GW (G0W0 from PBE) gives trigonal ScBN2 (P3m1, trigonal) a computed direct gap Eg,dir of 3.063 eV. HSE06@PBE predicts that monoclinic ordered Si0.5Ge0.5 (C2/m, monoclinic) has a computed energy band gap of 1.0 eV. As measured, Si0.5Ge0.5 (alloy, amorphous) has an optical gap of 1.43 eV (film, hydrogenated a-Si,Ge:H, about 50 at.% Ge, magnetron sputtered, Tauc plot). r2SCAN+D3(BJ) gives tetragonal Na3HI2 (P4/mmm, tetragonal) (remark: doubtful: it includes the strain energy of another functional's geometry) an E_f of -1.1 eV/atom. WC gives Pt2PdNiGe4 (Pm) (at 3 GPa) a DOS within ~0.2 eV of EF of 0.293 states/eV per atom. DFT (r2SCAN) gives GeTe (F-43m) an energy difference ΔE vs. the rock salt (B1) structure of 277.5 meV per atom. GFN1-xTB (tight binding) predicts that hexagonal B6N5As (P-6m2, hexagonal) (remark: doubtful: it relaxed to a cell whose proportions differ from the given one's by over 8%) has a Voigt–Reuss–Hill shear modulus of 40.87 GPa, a Hill-averaged Young's modulus of 111.0 GPa, an elastic stiffness constant C11 of 604.5 GPa, an elastic stiffness constant C12 of 429.9 GPa, an elastic stiffness constant C13 of 11.17 GPa and an elastic stiffness constant C33 of 22.85 GPa. PET-OMat-S (machine-learned potential) predicts that monoclinic W3SnSe3Te5 (Pm, monoclinic) (remark: doubtful: it includes the strain energy of another functional's geometry) has an E_f of -0.1 eV/atom. MACE-MPA-0 (machine-learned potential) gives WHf5Cr2N8 (Cm) (remark: not the ground state; doubtful) a bulk modulus K of 211 GPa. revPBE predicts that tetragonal WVSi (I4mm, tetragonal) has a DOS within ~0.2 eV of EF of 0.811 states/eV per atom and an average band velocity magnitude at EF of 3.690 10⁵ m/s. SCAN predicts that tetragonal ordered CdS0.4Se0.4Te0.2 (I-4m2, tetragonal) (remark: doubtful: it includes the strain energy of another functional's geometry) has an E_f of -0.7 eV/atom. vdW-DF-cx gives rhombohedral RbGeI3 (under biaxial strain of +3% in the (10-10) plane) a mean atomic volume of 43 Å^3/atom. As measured, unstrained RbGeI3 (Pm-3m) has a volume of 43.07 Å³/atom (diffraction). DFT (PBE) gives hexagonal HfSiC2 (P63mc, hexagonal) an effective mass of electrons of 0.34 m0. RPBE predicts that orthorhombic Mn2PtNi (Pmmm, orthorhombic) (under biaxial strain of +1.5% in the (001) plane) (remark: doubtful) has a lowest Γ-point phonon frequency excluding acoustic modes (imaginary reported as negative) of 104.8 cm-1. vdW-DF-cx gives RuCoSi4 (R-3m) (remark: doubtful: it includes the strain energy of another functional's geometry) an E_f of -0.4 eV/atom. PET-OMAD-S+D3(BJ) (machine-learned potential) predicts that orthorhombic AlB2N3 (Amm2, orthorhombic) (at p = 4 GPa) has a mean atomic volume of 10 Å^3/atom. DFT (r2SCAN) predicts that orthorhombic WGeSi (Amm2, orthorhombic) (+2% strain along [010], no Poisson relaxation) (remark: doubtful) has a DOS within ~0.4 eV of EF of 0.146 states/eV per atom.